CoRuSi2(001) slab (P21, no. 4), thickness t = 9.1 Å
functional: LDA
remark: doubtful: it includes the strain energy of another functional's geometry
surface energy per unit area: 2.3 J/m^2

β-indium(II) selenide, freestanding sheet, 2-layer slab
functional: PBE+D3(BJ)
electron affinity χ: 4.5 eV
experimental value: InSe (layered, R3m): electron affinity = 4.45 eV (few layers)

L10 GaMn(110) slab (P4/mmm, no. 123), thickness t = 3.8 Å
functional: PBE
magnetic moment: 1.7 μ_B/atom

InSb, (110) film, about 11 Å thick, with Bi for the outermost Sb
functional: PBE
ionization potential: 4.1 eV

CaF2 (Fm-3m), (111) surface, 18.8 Å film
functional: PBE
ionization potential: 8.0 eV
experimental value: CaF2 (Fm-3m): ionisation energy = 11.96 eV (printed as work function, counted from valence band top)

TiNbAl6 (C2/m), Zn substituting for Al (next to 8 Al, 1 Nb and 3 Ti), 16.7% Zn
functional: PBE
DOS near EF (about ±0.4 eV): 0.429 states/eV per atom

ScInO3 (R-3)
functional: PBE
remark: doubtful
hole effective mass (harmonic mean over directions): 1.868 m₀

VWNb2O8 (P2/m, no. 10)
functional: LDA
magnetic moment: 0.1 μ_B/atom

Pt3SSe3Te2 (P3m1, no. 156), neutral Pt vacancy (next to 6 Se), 36 atoms per supercell, pure elements as reference
functional: LDA
remark: doubtful: it includes the strain energy of another functional's geometry
defect formation energy: 2.8 eV

titanium orthosilicate(001) slab (P2/c, no. 13), thickness t = 6.7 Å
functional: PBE
ionization potential: 6.0 eV

iron monoaluminide, (110) slab, around 8 angstroms thick, outermost aluminum swapped out for titanium
functional: LDA
DOS near EF (about ±0.2 eV): 1.112 states/eV per atom
DOS spin polarization near EF: -28.31 %
largest atomic spin magnetic moment: 1.325 μ_B

Ru2LaP2 (I4/mmm, no. 139), neutral P vacancy, 25-atom simulation cell
functional: PBE
DOS near EF (about ±0.4 eV): 0.613 states/eV per atom